Computed values

hexagonal zinc telluride in P63mc
functional: PBE+D3(BJ)
formation energy: -0.37 eV/atom
observed: ZnTe (F-43m): formation enthalpy = -0.6182 eV/atom (298 K)

Zr6CN5 in P2/m
functional: PET-OMat-S (machine-learned potential)
shear modulus (Hill average): 138.0 GPa
Young's modulus (Hill average): 345.8 GPa
Poisson's ratio (Hill average): 0.252
longitudinal speed of sound in a polycrystal: 7.671 km/s
transverse speed of sound in a polycrystal: 4.415 km/s
elastic Debye temperature: 632.4 K

lanthanum lutetium aluminum oxide LaLuAl2O6 in P4/mmm
functional: r²SCAN+rVV10
volume: 10.2 Å³/atom

indium gallium antimonide InGa2Sb3 in C2221
functional: MACE-MPA-0 (machine-learned potential)
shear modulus (Hill average): 22.83 GPa
Young's modulus (Hill average): 58.82 GPa

C1b NiMnSb
functional: GGA-PBEsol
volume: 16.4 Å³/atom
observed: volume = 17.16 Å³/atom (diffraction)

cesium lutetium hafnium oxide CsLuHf2O6 in Amm2, at 1.5 GPa
functional: r²SCAN
lattice constant a: 8.180 Å
lattice constant b: 5.772 Å
lattice constant c: 5.934 Å
density: 9.019 g/cm³
mean distance to the nearest neighbour: 2.135 Å
mean distance from the Hf site to its 4 nearest neighbours: 2.042 Å

Fe3AsO4F3 in R3
functional: PBE+U
formation energy: -1.95 eV/atom

W-Ta-Ir-Pt compound WTaIrPt in Pmm2
functional: r²SCAN
density of states within about 0.2 eV of the Fermi level: 0.642 states/eV per atom
mean Fermi velocity: 4.314 10⁵ m/s

ordered Ta0.5Nb0.5N in P-6m2
functional: GGA-PBEsol
bulk modulus: 353 GPa

4H-germanium, -1.5% biaxial strain in the (10-10) plane
functional: GGA-PBEsol
remark: doubtful: the k-mesh, or the interpolation on it, may be too coarse
lowest optical phonon at the zone centre (negative if imaginary): 44.82 cm⁻¹

Nb-V compound NbV in Cmmm, +2.4% biaxial strain in the (010) plane
functional: GGA-PBEsol
calculated band gap: 0.00 eV

Ti2N2O in Cmc21, -3% biaxial strain in the (100) plane
functional: GGA-PBEsol
remark: doubtful
hole mass (harmonic mean over directions): 2.131 m_e

BiSb5Te9, sheet, +2% uniaxial strain in its plane, at right angles to a shortest lattice vector
functional: GGA-PBE
lattice constant a: 4.310 Å
lattice constant b: 22.99 Å
mean distance to the nearest neighbour: 3.059 Å
height between the outermost atoms: 7.430 Å
shortest distance from Sb to its first shell of neighbours: 3.011 Å
longest distance from Sb to its first shell of neighbours: 3.243 Å

ditungsten nitride in I41/amd, on the lattice of Ti2N
functional: LDA (VWN)
density of states within about 0.2 eV of the Fermi level: 0.685 states/eV per atom

cubic argentous oxide
functional: revPBE
elastic constant C11: 72.73 GPa
elastic constant C12: 67.01 GPa
elastic constant C44: -1.30 GPa

WMo7N8 in P-6m2, +1% uniaxial strain along [0001], other dimensions held
functional: GGA-PBEsol
mean distance to the nearest neighbour: 2.150 Å
shortest distance from N to its first shell of neighbours: 2.125 Å
longest distance from N to its first shell of neighbours: 2.242 Å

Li2MgNb2O7 in I4/mmm
functional: GGA-PBEsol
volume: 11.4 Å³/atom

cesium silver oxide CsAg3O2 in P-3m1, -1.6% biaxial strain in the (0001) plane
functional: PET-OMat-S (machine-learned potential)
energy relative to the unstrained cell: 2.209 meV/atom
mean in-plane stress, positive in tension: -0.831 GPa

gallium(III) nitride, +0.5% biaxial strain in the (0001) plane
functional: Stillinger-Weber (force field)
volume: 11.6 Å³/atom
observed: unstrained GaN (P63mc): volume = 11.52 Å³/atom (diffraction)

Ti7Nb in Im-3m
functional: GGA-PBE
density of states within about 0.2 eV of the Fermi level: 2.180 states/eV per atom

BP in F-43m, on the lattice of BAs
functional: GLLB-SC
calculated smallest direct gap: 3.985 eV
observed: BP (F-43m): smallest direct gap = 4.25 eV (film, photo- and electroreflectance)

Nb3V2N5 in C2/m
functional: RPBE
remark: not the ground state
density of states within about 0.2 eV of the Fermi level: 0.607 states/eV per atom
spin polarisation near the Fermi level: 29.51 %
largest spin moment on one atom: 1.067 μB

ordered Ga0.5Al0.5As in C222
functional: PET-OMat-S (machine-learned potential)
formation energy: -0.41 eV/atom

wurtzite InP in P63mc
functional: GGA-PBE
shear modulus (Hill average): 30.93 GPa
Young's modulus (Hill average): 79.07 GPa
elastic constant C11: 104.3 GPa
elastic constant C12: 42.23 GPa
elastic constant C13: 30.47 GPa
observed: InP (F-43m): shear modulus = 34 GPa, Young's modulus = 89 GPa